DFT results

According to r2SCAN, rhombohedral C4CrTi2W (R-3m) has a calculated bandgap energy of 0.0 eV. At the HSE06 level, CuAu-ordered Ga2AsP (P-4m2) shows a calculated bandgap energy of 1.7 eV. Experimentally, GaP0.5As0.5 (alloy, F-43m) has a band gap of 2.05 eV. According to mBJ, triclinic GeO8Si2Sn (P-1) has a calculated bandgap energy of 4.2 eV. According to PBE0, Ag2TaSbO6 (R-3) has a calculated bandgap energy of 4.0 eV. At the HSE06@PBE level, a free-standing 2D crystal of monoclinic GaIn3Se4 (Cm) (1L nanosheet) shows a calculated bandgap energy of 2.3 eV. At the HSE06@PBE level, a free-standing 2D crystal of Hf2S3Se5Zr2 shows a calculated bandgap energy of 1.4 eV. At the r2SCAN level, the tetragonal NbO4Ti(100) surface (P-42_1m) (4.8-Å-thick slab) shows a calculated bandgap energy of 0.0 eV. At the HSE06@PBE level, the (010) surface of GaAlAs2 (Cm) (10.0 Å film) shows a calculated bandgap energy of 2.0 eV. According to PBE0@PBE, tetragonal HfO2 has a calculated bandgap energy of 7.1 eV. In the lab, HfO2 (phase not stated) shows a band gap of 5.5 eV (bulk). At the HSE06 level, YScAlN3 (Imm2) shows a calculated bandgap energy of 1.6 eV. At the HSE06@PBE level, the (110) surface of zinc-blende GaSb (F-43m) (8.6 Å film) shows a calculated bandgap energy of 1.1 eV. As measured, bulk GaSb (cubic, F-43m) has a band gap of 0.72 eV (300 K). According to PW91, the rhombohedral MgO2Zn(11-20) surface (R-3m) (9.1-Å-thick slab) has a calculated bandgap energy of 1.1 eV. When Mg0.5Zn0.5O (alloy) is measured, the band gap is 4.5 eV (film, metastable solid solution). At the PBE level, the hexagonal PdPtSi(10-10) surface (P-62m) (5.6-Å-thick slab) shows a calculated bandgap energy of 0.0 eV. At the HSE06@PBE level, the (0001) surface of hexagonal Rb3Sb (P63/mmc) (11.1 Å film) shows a calculated bandgap energy of 0.8 eV. In experiments on Rb3Sb (cubic, Li3Bi type, Fm-3m), the band gap is 1.0 eV (p-type). According to PBE, the cubic GaLi2Rh(110) surface (F-43m) (6.3-Å-thick slab) has a calculated bandgap energy of 0.0 eV. At the HSE06@PBE level, the monoclinic NbO4Y(001) surface (P2/c) (10.5-Å-thick slab) shows a calculated bandgap energy of 5.5 eV. In the lab, bulk NbO4Y (C2/c) shows a band gap of 4.1 eV (powder, absorption edge and luminescence excitation). According to r2SCAN, Mo2S3Se (Pm) has a calculated bandgap energy of 0.9 eV. Experimentally, Mo2S3Se (alloy, P63/mmc) has an optical gap of 1.79 eV (1 layer, photoluminescence). According to HSE06, the rhombohedral C3GeSiSn3(11-20) surface (R3m) (3.6-Å-thick slab) has a calculated bandgap energy of 0.5 eV. According to HSE06@PBE, the hexagonal GaP(11-20) surface (7.8-Å-thick slab) has a calculated bandgap energy of 2.4 eV. Measurements on GaP (P63mc) find a band gap of 2.19 eV (nanostructure, film, 10 K, photoluminescence excitation). According to PBE0@PBE, the (11-20) surface of wurtzite AlAs (P63mc) (8.0 Å film) has a calculated bandgap energy of 3.0 eV. As measured, bulk AlAs (zincblende, F-43m) has a band gap of 2.15 eV (300 K, indirect). According to PBE+D3(BJ), monoclinic Mo3ReS3Se2Te3 (Cm) has a calculated bandgap energy of 0.0 eV. At the PBEsol level, rhombohedral Fe7Nb3Ta3 (R3m) shows a calculated bandgap energy of 0.0 eV. At the LDA level, a free-standing 2D crystal of monoclinic HfS4V (P2/m) (2L) shows a calculated bandgap energy of 0.0 eV. At the r2SCAN level, the rhombohedral Pb4SnTe5(11-20) surface (R-3m) (6.8-Å-thick slab) shows a calculated bandgap energy of 0.0 eV. In the lab, Pb0.8Sn0.2Te (alloy, Fm-3m) shows a band gap of 0.21 eV (300 K, p-type, electrolyte contact, near-surface region, capacitance-voltage extrapolation). According to vdW-DF, the (100) surface of Ag2CuSn (Pmn21) (4.6 Å film) has a calculated bandgap energy of 0.0 eV. At the r2SCAN level, the rhombohedral Hg2S4SeZn3(11-20) surface (R3m) (4.0-Å-thick slab) shows a calculated bandgap energy of 2.2 eV. At the HSE03 level, the trigonal Ge2Si3Sn(11-20) surface (P3m1) (4.0 Å slab, dangling bonds saturated with H) shows a calculated bandgap energy of 2.6 eV. According to PBE+D3(BJ), a sheet of Mo2V2Se3Te5 (Pm) (1 layer) has a calculated bandgap energy of 0.0 eV. At the HSE06 level, CdCaAsCl (P-6m2) shows a calculated bandgap energy of 0.7 eV. At the PBEsol level, the monoclinic C2CaGa2(110) surface (P2/m) (7.7-Å-thick slab) shows a calculated bandgap energy of 0.0 eV. According to HSE06@PBE, a free-standing 2D crystal of orthorhombic GeS2Sn (Pmc2_1) (5L) has a calculated bandgap energy of 0.8 eV. According to PBE, the hexagonal-diamond Ge(11-20) surface (6.1 Å slab, dangling bonds saturated with H) has a calculated bandgap energy of 1.9 eV.